Calculated properties

DFT (PBEsol) gives the (11-20) face of RuIrSi4 in R-3m (slab thickness = 7.7 Å) a WF of 4.89 eV.
DFT (r2SCAN) gives the (100) face of orthorhombic PdSe2 (slab thickness = 15.8 Å) a WF of 5.03 eV. Measurements on PdSe2 (puckered pentagonal layered, Pbca) find a work function of 4.88 eV (film, 20 layers, Kelvin probe force microscopy).
DFT-LDA gives the (100) face of SrScSi4 in I-4m2 (slab thickness = 6.3 Å) a WF of 3.36 eV.
DFT (PBE) gives the (10-10) face of NbAl5 in P6_322 (slab thickness = 13.0 Å) a WF of 3.95 eV.
DFT (PBEsol) predicts that the (100) face of RbMnSb in P4/nmm (slab thickness = 9.2 Å) (remark: not the ground state) has a WF of 2.55 eV.
rev-vdW-DF2 gives the (111) face of LuPd3 in Pm-3m (slab thickness = 9.3 Å) a WF of 4.35 eV.
DFT (PBEsol) predicts that a neutral S-on-Se antisite (SSe) in a sheet of TiSSe (36-atom host supercell) has a WF of 5.51 eV.
WC predicts that the (010) face of HfWO4 in Cmmm (slab thickness = 13.9 Å) has a WF of 3.43 eV.
WC gives a neutral Ga-on-Te antisite (GaTe) in a sheet of GaTe (36-atom host supercell) (remark: doubtful) a WF of 4.63 eV.
DFT-LDA predicts that a freestanding sheet of orthorhombic As (N = 3 layers) has a WF of 4.55 eV. In the lab, As (R-3m) shows a work function of 3.7 eV.
DFT (PBE) predicts that the (010) face of NbW3 in Cmmm (slab thickness = 6.7 Å) has a WF of 4.90 eV.
DFT-LDA predicts that the (100) face of SrCuZnGe2 in I-4m2 (slab thickness = 4.2 Å) has a WF of 3.85 eV.
DFT (PBEsol) gives the (100) surface of IrCo2 in Immm (5.1 Å film) (remark: doubtful) a WF of 4.85 eV.
DFT (PBE) predicts that the (110) face of RuCuAl2 in Cmme (slab thickness = 4.3 Å) has a WF of 4.64 eV.
DFT (PBE) predicts that the (100) face of HfNiSi2 in Pmn2_1 (slab thickness = 3.9 Å) has a WF of 4.42 eV.
DFT-LDA predicts that the (001) surface of Al in Fm-3m (18.1 Å film) has a WF of 4.31 eV. In the lab, it shows a work function of 4.41 eV (fcc, (001) face).
r2SCAN+rVV10 predicts that the (100) face of AgCuAl in Imm2 (slab thickness = 9.1 Å) has a WF of 4.34 eV.
DFT (PBEsol) predicts that the (110) face of CoNi2Cu2 in I4/mmm (slab thickness = 6.9 Å) has a WF of 4.81 eV.
DFT (PBE) predicts that the (110) face of Fe3C2 in I4/mmm (slab thickness = 6.0 Å) has a WF of 4.95 eV.
DFT (PBE) gives the (001) surface of SrCuO2 in Cmcm (6.0 Å film) a WF of 3.38 eV.
PBE+D3 gives the (10-10) face of hcp Zn in P6_3/mmc (slab thickness = 13.7 Å) a WF of 4.11 eV. Experimentally, Zn (P63/mmc) has a work function of 4.33 eV (relatively uncertain value, photoemission).
DFT (PBEsol) gives the (11-20) face of FeCo in P-6m2 (slab thickness = 6.1 Å) (remark: doubtful) a WF of 4.55 eV.
DFT-LDA gives a freestanding sheet of WMoTe4 in Pmn2_1 (1L nanosheet) a WF of 4.66 eV.
DFT (PBE) predicts that a freestanding sheet of TiSe2 has a WF of 5.33 eV.
PBE+D3(BJ) predicts that a freestanding sheet of TiSnSe4 in P2/m (1L nanosheet) has a WF of 5.71 eV.
DFT (PBE) predicts that the (100) face of Co2NiSi6 in I4/mmm (slab thickness = 7.6 Å) has a WF of 4.99 eV.
DFT (PBEsol) predicts that a slab cut parallel to the (111) plane of Co (~8 Å thick, outermost Co replaced by Pd) has a WF of 5.17 eV.
DFT (PBE) gives the (001) surface of ε-Ti2N in P42/mnm (6.0 Å film) a WF of 3.16 eV.
DFT (PBEsol) predicts that the (110) face of TiTaGe2Si2 in F222 (slab thickness = 8.4 Å) has a WF of 4.26 eV.
DFT (PBEsol) predicts that a slab cut parallel to the (110) plane of AlCu (thickness: approx. 8 Å) has a WF of 4.59 eV.
DFT (PBE) predicts that the (100) surface of HfZrAu4 in C2/m (8.7 Å film) has a WF of 4.70 eV.
DFT (PBEsol) predicts that the (110) face of HfZrN2 in P4/mmm (slab thickness = 9.0 Å) has a WF of 2.21 eV.